DFT results

HSE run on LaRh₂P₂ (lanthanum rhodium phosphide) (I4/mmm), neutral P on the Rh site (4-fold site), 30 atoms per supercell, pure elements as reference (remark: doubtful: it includes the strain energy of another functional's geometry) finished: formation energy = 1.99 eV
SOGGA run on CoNi₂Al₄ intermetallic (C2/m), (100)-oriented surface, 8.7 Å thick film finished: work function = 4.25 eV
LDA run on inverse Heusler Fe2CoSi (F-43m) finished: density of states within about 0.4 eV of the Fermi level = 0.757 states/eV per atom, spin polarisation near the Fermi level = -14.74 %, largest spin moment on one atom = 2.498 μB
GGA-PBEsol run on HfZr₂Pd₄As₄ (hafnium zirconium palladium arsenide) (P1), neutral Pd on the Zr site (5-fold site), 33-atom supercell finished: density of states within about 0.4 eV of the Fermi level = 0.385 states/eV per atom
r²SCAN run on HfGaAl (P4/nmm), (100) surface, 7.7 Å film finished: work function = 4.23 eV
r²SCAN+D3(BJ) run on AsSeCl (P3m1), 2D sheet, layer count 1 finished: formation energy = -0.35 eV/atom
r²SCAN run on HfPt₆Cu intermetallic (P4/mmm), neutral H interstitial defect, 32-atom supercell finished: largest shift of a host atom = 0.083 Å
MACE-MPA-0 (machine-learned potential) run on Y₂CoAg intermetallic (P4/mmm) finished: lowest optical phonon at the zone centre (negative if imaginary) = 81.11 cm⁻¹
GGA-PBEsol run on Ti₃PdAl₂ intermetallic (Cmmm), (100)-oriented surface, 3.8 Å thick film finished: computed band gap = 0.00 eV
r²SCAN run on SrPtO₃ (strontium platinum oxide) (Cmcm) (remark: doubtful) finished: hole mass (harmonic mean over directions) = 1.916 m_e
HSE run on Ba₄SiGe₇ (R3) finished: formation energy = -0.51 eV/atom
GGA-PBEsol run on TiS (titanium sulfide) (I4₁md) finished: volume = 14.3 Å³/atom [experiment: TiS (R-3m): volume 14.86 Å³/atom (diffraction)]
SevenNet-0 (machine-learned potential) run on GeTiSe3 (R-3), sheet, 1 layer (remark: doubtful: it includes the strain energy of another functional's geometry) finished: formation energy = -0.72 eV/atom
rev-vdW-DF2 run on B2 CoAl (Pm-3m), In substituting for Al, 1 in 16 (remark: doubtful: it includes the strain energy of another functional's geometry) finished: substitution energy = 2.17 eV
GGA-PBEsol run on ScTi₂Fe₃ intermetallic (P4/mmm), Ta at the Ti position, sublattice concentration 1/8 finished: substitution energy = -0.04 eV
r²SCAN run on LaPd₆In intermetallic (P4/mmm) finished: lattice constant a = 4.148 Å, lattice constant c = 8.040 Å